Calculated properties

Compound, Symmetry, Case, expt., Functional, Remark, Result
K2TlTaSe4, I-42m, -, -, r2SCAN+D3(BJ)-ATM, -, lowest ω_opt(Γ) (< 0 if imaginary) 39.24 cm-1; mean electronic dielectric constant ε∞ 5.046; static refractive index n(0) averaged over directions 2.246; signed birefringence (nε − nω) 0.352
MgZn7S7Se, "P3m1, trigonal", on the lattice of CdZn7S7Se, -, DFT (r2SCAN), -, ⟨dNN⟩ 2.363 Å; mean distance between the magnesium site and the 4 closest atoms 2.478 Å
cinnabar-type HgSe, "P3_221, trigonal", +1.5% biaxial strain in the (11-20) plane, unstrained HgSe (F-43m): volume = 28.07 Å³/atom (diffraction), MACE-MPA-0+D3(BJ) (machine-learned potential), -, mean atomic volume 26.8 Å³ per atom
Ir10NiAg, "I4/mmm, tetragonal", -, -, DFT (PBEsol), -, bulk modulus B 329 GPa
NbW, "Pm-3m, cubic", -, -, HSEsol, -, theoretical Eg 0.00 eV
Na2InGaSe4, "I-4, tetragonal", at 0.5 GPa, -, r2SCAN-L, -, mean atomic volume 28.1 Å³ per atom
NaC2O2, C2/m, -, -, hybrid DFT (HSE06), -, theoretical minimum direct energy gap 3.780 eV
In4NP2As, "Pm, monoclinic", -, -, DFT (r2SCAN), -, avg. 1NN shell distance (In site) 2.442 Å
Ba2Au3Ga, Pmm2, -, -, DFT (PBEsol), -, mean atomic volume 27.0 Å³ per atom
Zn3S2Te, I-4m2, +1.2% biaxial strain in the (001) plane, -, DFT (r2SCAN), -, theoretical minimum direct energy gap 1.710 eV
CoCu, "P6_3/mmc, hexagonal", -, -, EAM (force field), -, mean atomic volume 11.5 Å³ per atom
MgCd2Zn2Se5, "R3m, rhombohedral", -, -, DFT (r2SCAN), -, directionally averaged hole effective mass (harmonic mean) 0.373 m₀
Co2MnIn, "Fm-3m, cubic", -, -, PET-OMat-S (machine-learned potential), -, bulk modulus B 142 GPa
GaAl2BP4, Pm, -, -, DFT (PBEsol), doubtful, εs 11.5
half-Heusler TiPtGe, F-43m, +1% uniaxial strain along [111], -, PBEsol+DMFT, -, max. long-lived d moment (PM state) 0.024 μB; largest instantaneous d-shell magnetic moment 1.573 μB
InMnP, "P4/nmm, tetragonal", -, -, DFT (r2SCAN), -, mean atomic volume 16.0 Å³ per atom
Al5PAs3Sb, "Imm2, orthorhombic", -, -, SCAN+rVV10, -, mean atomic volume 23.4 Å³ per atom
HfS2, "R-3m, rhombohedral", -, -, r2SCAN+D3(BJ), -, lowest ω_opt(Γ) (< 0 if imaginary) 156.5 cm-1; average lattice thermal conductivity at room temperature 13.11 W/m·K; phonon thermal conductivity perpendicular to the c-axis at room temperature 18.34 W/m·K; average lattice thermal conductivity of the isotopically pure crystal at room temperature 13.19 W/m·K
L10 VPt, -, -, volume = 14.08 Å³/atom (diffraction), PET-OMat-S (machine-learned potential), -, mean atomic volume 14.3 Å³ per atom
cubic BaFeO3, "Pm-3m, cubic", "+2.4% biaxial strain in the (111) plane, other dimensions held", -, DFT (r2SCAN), -, ⟨dNN⟩ 2.163 Å; shortest bond length from Fe to its first coordination sphere 2.001 Å; longest Fe bond length in the first coordination shell 2.001 Å
Nb2O5, "Pmmn, orthorhombic", -, Nb2O5 (monoclinic): formation enthalpy = -1897 kJ/mol (298 K), r2SCAN+rVV10, doubtful: it includes the strain energy of another functional's geometry, E_f -2.96 eV atom⁻¹
SbAsS2F2, "Pmn2_1, orthorhombic", -, -, r2SCAN+D3(BJ), without LO-TO splitting, maximum zone-center phonon frequency (no LO-TO splitting) 394 cm-1
SiGe3O8, "P-4, tetragonal", +1.2% biaxial strain in the (001) plane, -, MACE-MPA-0 (machine-learned potential), without LO-TO splitting, maximum zone-center phonon frequency (no LO-TO splitting) 986 cm-1
ScInN2, P4/nmm, -, -, MACE-MPA-0+D3(BJ) (machine-learned potential), -, VRH shear modulus G 111.5 GPa; polycrystalline Young's modulus (Hill) 277.4 GPa; elastic stiffness coefficient c11 349.9 GPa; elastic stiffness coefficient c12 81.57 GPa; elastic stiffness coefficient c13 117.0 GPa; elastic stiffness coefficient c33 297.0 GPa
Pb2CdSn2S5, "R-3m, rhombohedral", -, -, PET-OMat-S (machine-learned potential), -, E_f -0.48 eV atom⁻¹
HgB2C8N8, "P-3m1, trigonal", -, -, rev-vdW-DF2, -, mean atomic volume 16.7 Å³ per atom
RbKAu2C4, "P-4m2, tetragonal", -, -, DFT (LDA), -, electron effective mass 0.24 m₀
Al5P4Sb, "R3m, rhombohedral", -, -, r2SCAN+D3(BJ), -, mean atomic volume 21.9 Å³ per atom
RbIn2TlSe4, "P-6m2, hexagonal", -, -, DFT (PBEsol), -, elastic stiffness coefficient c13 27.36 GPa; elastic stiffness coefficient c33 69.20 GPa; elastic stiffness coefficient c44 20.33 GPa; isotropic Poisson ratio (VRH) 0.297; polycrystalline longitudinal sound velocity 3.295 km s⁻¹; aggregate shear-wave velocity VS 1.772 km s⁻¹
TlGeP, P3m1, -, -, PET-MAD-S 1.6 (machine-learned potential), -, bulk modulus B 57 GPa
W2TiB2, "P4/mbm, tetragonal", -, -, hybrid DFT (HSE06), -, density of states within about 0.2 eV of the Fermi energy 0.158 states/eV per atom
CuBS2, I-42d, "+4.5% uniaxial strain along [001], other dimensions held", "unstrained CuBS2 (I-42d): band gap = 3.61 eV (powder, UV-Vis diffuse reflectance)", GLLB-SC, -, theoretical minimum direct energy gap 3.514 eV